* germanium diarsenide in No. 55: HSE06+D3(BJ) calculated minimum direct band gap 1.115 eV [lab value: band gap = 1.06 eV]
* Zn4As3P5 in No. 1: hybrid DFT (HSE06) calculated minimum direct band gap 2.458 eV
* Rb2Li2ZrSe4 in C222: DFT (PBEsol) calculated minimum direct band gap 2.299 eV
* Zn3Se2S in Pm: hybrid DFT (HSE06) calculated minimum direct band gap 2.686 eV
* HgI in I4/mmm, at 2 GPa: HSE06+D3 calculated minimum direct band gap 2.500 eV, directional harmonic mean hole mass ⟨1/m_h*⟩⁻¹ 0.406 m₀
* C18H14N2S4 in No. 14, (100) biaxial strain, ε = -0.5%: r2SCAN+D3(BJ) calculated minimum direct band gap 2.548 eV
* Ti3Si4C7 in No. 160, under 3 GPa: DFT (PBEsol) calculated minimum direct band gap 1.155 eV
* Sr2SnH8 in No. 12, (001) biaxial strain, ε = +1%: hybrid DFT (HSE06) calculated minimum direct band gap 3.525 eV, strain-induced change in total energy 0.408 meV atom⁻¹, average in-plane normal stress (+ tensile, − compressive) 0.579 GPa
* scheelite-type scandium vanadate, uniaxially strained by -2.4% along [110], zero transverse strain: DFT (r2SCAN) calculated minimum direct band gap 2.684 eV [lab value: unstrained ScVO4 (I41/amd): optical gap = 3.49 eV (77 K, lowest band of the luminescence excitation spectrum)]
* HgMoF6 in P63/mmc: hybrid DFT (HSE06) calculated minimum direct band gap 0.860 eV
* Ag3AuCd2O8 in No. 2: hybrid DFT (HSE06) calculated minimum direct band gap 2.246 eV
* magnesium cyanamide in No. 166, ε_[0001] = -3%, uniaxial: evGW0@r2SCAN calculated minimum direct band gap 6.782 eV